| Formula | Symmetry | Case | Theory | Remark | Result | observed |
|---|---|---|---|---|---|---|
| MgGeN$_{2}$ (magnesium germanium nitride) | I$\bar{4}$2d, no. 122 | (110) surface, 8.3 Å thin film | DFT-HSE06 | - | computed minimum direct energy gap 3.105 eV | MgGeN2 (Pna21): band gap = 4.28 eV (film, optical transmittance) |
| VOBr$_{2}$I | C2/m, no. 12 | - | MGGAC | - | computed VBM–CBM gap 0.58 eV | - |
| TiPtSe$_{4}$ | C2/m, no. 12 | atomically thin sheet, layer count 3 | HSE06+D3 | - | VBM depth below vacuum 5.76 eV | - |
| Sn2ZnO3 | Pmn21 | sheet, 1 layer | HSE06+D3(BJ) | doubtful | electron effective mass 0.55 m_0 | - |
| Ti$_{6}$C$_{2}$N (101) | P4$_{2}$/mnm, no. 136 | 8.7 Å thin film | DFT-r2SCAN | - | specific surface energy 3.02 J/m^2 | - |
| CaAg4Zn2 | I4/mmm | (101) surface, 12.5 Å film | HISS | - | computed VBM–CBM gap 0.00 eV | - |
| Ca$_{6}$ZnAl (100) | I4/mmm, no. 139 | 13.2 Å thin film | HSEsol | doubtful | density of states within about 0.2 eV of the Fermi energy 0.711 states/eV per atom | - |
| Ti4WAl2C3 | R3m | - | HISS | - | density of states within about 0.4 eV of the Fermi energy 0.242 states/eV per atom | - |
| PtV$_{2}$Te$_{6}$ | C2/m, no. 12 | - | r2SCAN+D3(BJ) | - | formation energy -0.42 eV per atom | - |
| ZrSnPtS$_{6}$ | Cm, no. 8 | atomically thin sheet, layer count 2 | r2SCAN+rVV10 | - | directionally averaged hole effective mass (harmonic mean) 0.415 m_0 | - |
| GaAl3AsSb3 | Amm2 | neutral H interstitial, 32-atom cell | DFT-r2SCAN | - | maximum host-atom displacement 0.487 Å | - |
| Ruddlesden-Popper Sr$_{3}$Fe$_{2}$O$_{6}$ (101) | I4/mmm, no. 139 | 3.7 Å thin film | DFT-PBEsol | not the ground state | largest atomic spin magnetic moment 3.570 Bohr magnetons | - |
| MgLa$_{2}$Cu$_{3}$Zn$_{4}$ | P$\bar{4}$m2, no. 115 | neutral antisite Cu on the Zn sublattice (Cu$_\text{Zn}$) (site 3 of 3), 30-atom cell, chemical potentials of the pure elements | MACE-MPA-0 (machine-learned potential) | - | defect formation enthalpy ΔH$_{f}$ 0.25 eV | - |
| YScAgCu | P4mm, no. 99 | Cu-site Cd (Cd$_\text{Cu}$), 1 out of 8 | DFT (LDA) | - | density of states within about 0.4 eV of the Fermi energy 0.889 states/eV per atom | - |
| PtAgO$_{2}$ | P2/m, no. 10 | Ag-site Pd (Pd$_\text{Ag}$) (site 2 of 2), 1 out of 6 | DFT-HSE06 | - | computed largest gap near E$_{F}$ 1.538 eV; computed energy gap between occupied and unoccupied states 1.538 eV; total spin moment m$_{s}$ of the cell 1 Bohr magnetons; largest atomic spin magnetic moment 0.668 Bohr magnetons | - |
| TiRh$_{6}$Al$_{5}$ (010) | Cmmm, no. 65 | 6.3 Å thin film | DFT-PBEsol | doubtful | density of states within about 0.2 eV of the Fermi energy 0.686 states/eV per atom | - |
| Fe$_{2}$PtPdNi$_{2}$ | P4/mmm, no. 123 | - | HSE12s | - | computed VBM–CBM gap 0.00 eV | - |
| Co$_{3}$Pt$_{4}$Cu (110) | P4/mmm, no. 123 | 3.8 Å thin film | r2SCAN+rVV10 | - | net magnetic moment μ 1.05 μB per atom | - |
| Ca$_{2}$Pt$_{4}$Zn$_{3}$Sn | P$\bar{4}$m2, no. 115 | - | DFT-r2SCAN | - | density of states within about 0.4 eV of the Fermi energy 0.348 states/eV per atom | - |
| Y$_{3}$Ag$_{2}$Al | P$\bar{3}$m1, no. 164 | - | PET-OMat-S (machine-learned potential) | - | average volume per atom 24.1 A^3/atom | - |
| Hf$_{4}$FeSi | P4/mcc, no. 124 | - | DFT-PBEsol | without LO-TO splitting | top zone-centre optical mode 320 cm-1 | - |
| Y$_{3}$Ni$_{2}$Si$_{2}$ (010) | Immm, no. 71 | 6.1 Å thin film | DFT-r2SCAN | - | computed VBM–CBM gap 0.00 eV | - |
| Cs$_{2}$InCrCl$_{6}$ | Fm$\bar{3}$m, no. 225 | - | DFT-HSE06 | not the ground state | net magnetic moment μ 0.30 μB per atom | - |
| Al (aluminum) | P31m, no. 157 | - | DFT-PBEsol | - | lattice constant a 7.769 Å; cell parameter along the c axis 2.851 Å | - |
| TiCoGe$_{2}$ (100) | P4/nmm, no. 129 | 9.2 Å thin film | DFT (LDA) | doubtful: it includes the strain energy of another functional's geometry | specific surface energy 2.02 J/m^2 | - |
| L12 Pt3In | Pm-3m | Rh substituting for In, 1 in 8 | DFT-HSE06 | doubtful: it includes the strain energy of another functional's geometry | substitution energy E$_{sub}$ 2.67 eV | - |
| Ti2NbCo | P4/mmm | - | DFT-PBEsol | without LO-TO splitting | top zone-centre optical mode 284 cm-1 | - |
| Mg$_{3}$PtPd$_{2}$ | P4/mmm, no. 123 | - | DFT (LDA) | doubtful: it includes the strain energy of another functional's geometry | formation energy -0.76 eV per atom | - |
| Fe$_{13}$Si$_{2}$ (100) | C2/m, no. 12 | 11.3 Å thin film | DFT-r2SCAN | - | density of states within about 0.2 eV of the Fermi energy 0.623 states/eV per atom; DOS spin polarization near E$_{F}$ -30.84 %; largest atomic spin magnetic moment 2.943 Bohr magnetons | - |
| MgLaCu$_{2}$ | - | (10$\bar{1}$0)-oriented film, ~8 Å thick | DFT-r2SCAN | - | work function Φ 2.95 eV | - |
| fergusonite lutetium niobate | - | Nb-site Ag (Ag$_\text{Nb}$), 1 out of 4 | DD-r2SCANH | - | computed energy gap between occupied and unoccupied states 2.872 eV | - |
| Al$_{5}$B$_{20}$C$_{2}$N$_{23}$ | P1, no. 1 | middle dopant–dopant configuration | CHGNet 0.3.0 (machine-learned potential) | - | E$_{int}$ of the pair (< 0 for attraction) -0.370 eV | - |